First-principles data

* Cs₂PbTe₃ (C2/m): DFT-HSE06 calculated least direct gap 0.31 eV, calculated band gap with spin-orbit coupling 0.00 eV
* NaGdTiO4 (Pbcm): DFT-HSE06 calculated least direct gap 4.23 eV, calculated band gap with spin-orbit coupling 4.21 eV
* FeTi2O5 (Cmcm): DFT-HSE06 calculated least direct gap 1.82 eV
* Pr₂PtO₄ (I4/mmm): DFT-HSE06 (remark: 4f levels left out) calculated least direct gap 2.26 eV
* SnV₃O₈ (P2): DFT-HSE06 calculated least direct gap 1.26 eV, density 5.44 g/cm³, energy above competing phases 60 meV/atom
* TlCuZrSe3 (Cmcm): DFT-HSE06 calculated least direct gap 1.09 eV
* t-hafnium(IV) oxide: DFT-r2SCAN calculated least direct gap 5.34 eV; vs measured: HfO2 (monoclinic, P21/c): smallest direct gap 5.61 eV (powder, 300 K, diffuse reflectance)
* AgBiO₂ (P2₁/m): DFT-HSE06 calculated least direct gap 2.95 eV
* cesium hydrogen sulfide (P2₁/m): DFT-HSE06 calculated least direct gap 4.31 eV, calculated band gap with spin-orbit coupling 4.28 eV
* Ag4CdSi2S7 (Cc): DFT-HSE06 calculated least direct gap 2.69 eV, calculated band gap with spin-orbit coupling 2.37 eV
* inverse spinel Zn2SnO4 (Imma): DFT-HSE06 calculated least direct gap 2.86 eV, calculated band gap with spin-orbit coupling 2.86 eV
* MgSnTeO6 (P-31c): DFT-HSE06 calculated least direct gap 4.20 eV
* Sr3In2O6 (Pmc21): DFT-HSE06 calculated least direct gap 3.32 eV
* BiInO₄ (Cmmm): DFT-HSE06 calculated least direct gap 0.78 eV, calculated band gap with spin-orbit coupling 0.83 eV
* aluminum orthoniobate (Pbcn): DFT-HSE06 calculated least direct gap 4.35 eV
* Zr₃WN₆ (Cmc2₁): DFT-HSE06 calculated least direct gap 2.94 eV, calculated band gap with spin-orbit coupling 2.59 eV
* monoclinic lanthanum orthotantalate: DFT-HSE06 calculated least direct gap 5.23 eV, calculated band gap with spin-orbit coupling 5.07 eV, density 7.79 g/cm³, energy above competing phases -54 meV/atom
* CrSiTe3 (R-3): r2SCAN+rVV10 calculated least direct gap 0.96 eV; vs measured: smallest direct gap 1.2 eV
* Cu2GaAlSe4 (I-4): HSE06+D3 calculated least direct gap 1.98 eV, calculated band gap with spin-orbit coupling 1.93 eV, density 5.31 g/cm³, energy above competing phases 1 meV/atom; vs measured: CuAl0.5Ga0.5Se2 (alloy): band gap 2.21 eV (single crystal, 10 K, from A exciton series, wavelength-modulated reflectivity)
* AgCdInS₃ (C222): DFT-HSE06 calculated least direct gap 1.51 eV
* selenium(VI) fluoride (R3̄): DFT-HSE06 calculated least direct gap 6.60 eV, calculated band gap with spin-orbit coupling 6.48 eV
* chalcopyrite ZnGeSb₂: DFT-HSE06 calculated least direct gap 0.61 eV, calculated band gap with spin-orbit coupling 0.39 eV
* Ra₇Co₆O₁₉ (C2/m): DFT-HSE06 calculated least direct gap 1.97 eV
* moissanite-6H (carborundum): DFT-HSE06 calculated least direct gap 4.12 eV; vs measured: SiC (3C, F-43m): smallest direct gap 6.0 eV (298 K)
* calcite-type FeBO3 (R-3c): DFT-HSE06 calculated least direct gap 3.67 eV, density 4.25 g/cm³, energy above competing phases 2 meV/atom; vs measured: density 4.28 g/cm³ (trigonal, 298 K, X-ray density)
* bismuth diselenide (C2/m): DFT-HSE06 calculated least direct gap 1.32 eV
* Ba₂Zr₃Nb₄O₁₈ (P2₁/c): DFT-HSE06 calculated least direct gap 4.92 eV
* LuBi₃O₆ (Ia3̄): DFT-HSE06 calculated least direct gap 3.58 eV
* SrCa2O3 (P-3m1): DFT-HSE06 calculated least direct gap 5.32 eV, calculated band gap with spin-orbit coupling 5.00 eV, density 4.02 g/cm³, energy above competing phases 24 meV/atom
* Sr₂MgTeO₆ (C2/m): DFT-HSE06 calculated least direct gap 4.73 eV, density 5.66 g/cm³, energy above competing phases -51 meV/atom
* ZnBeSi2N4 (I-4): DFT-HSE06 calculated least direct gap 4.97 eV
* monoclinic disilver carbonate: DFT-HSE06 calculated least direct gap 2.81 eV, calculated band gap with spin-orbit coupling 2.05 eV, density 5.57 g/cm³, energy above competing phases -62 meV/atom; vs measured: optical gap 2.36 eV (from a Tauc plot for an indirect gap, at an unstated temperature, by diffuse reflectance, on a powder), density 6077 kg/m³ (298 K)